Computed values

formula  space group  case  theory  remark  result  measured
YbSi  Cmcm  -0.8% uniaxial strain along [100]  r2SCAN meta-GGA  -  lowest zone-center optical phonon frequency (negative if imaginary) 85.18 cm-1  -
Ni-Cu-In compound NiCuIn  P6_3/mmc  -  PET-OMat-S (machine-learned potential)  -  E_f 0.03 eV per atom  -
Cl6 Cu1 K2 Sb1  Fm-3m  -  SevenNet-l3i5 (machine-learned potential)  -  E_f -1.25 eV per atom  -
BaCo3Pb6  Cmcm  -  DFT (PBE)  -  lattice constant a 8.350 Å; lattice parameter b 26.81 Å; cell length c 4.419 Å  -
ordered HfSnS3.5Te0.5  Cm  6 GPa  PET-OMAD-S (machine-learned potential)  -  volume per atom 21.1 A^3/atom  -
La-Ti-Pt compound LaTiPt2  Fm-3m  -  MACE-MPA-0 (machine-learned potential)  not the ground state  E_f -0.67 eV per atom  -
ordered W0.5Mo0.5  Cmme  +3% biaxial strain parallel to (100)  DFT (PBEsol)  doubtful  elastic strain energy 44.84 meV per atom  -
Ge1 N4 Si2  P2_1/m  uniaxial [010] strain of -1%  DFT (PBEsol)  -  me* 0.43 m_e  -
hafnium zirconium nitride (HfZr5N6)  C2/m  +1% biaxial strain parallel to (100)  PET-OMAD-S (machine-learned potential)  -  volume per atom 11.9 A^3/atom  -
ordered Sn0.5Ge0.5  P6_3mc  -  DFT-LDA  doubtful: it includes the strain energy of another functional's geometry  E_f 0.05 eV per atom  -
B2 AuZn  -  -  r2SCAN meta-GGA  -  compression modulus 136 GPa  bulk modulus 138.4 GPa (single crystal, from measured elastic constants)
CdPbO2  -  sheet, +2% biaxial strain in its plane  rev-vdW-DF2  -  hole effective mass mh* harmonically averaged over directions 0.591 m_e; elastic strain energy 5.401 meV per atom; mean in-plane stress (σxx + σyy)/2 (negative in compression) 1.107 N/m  -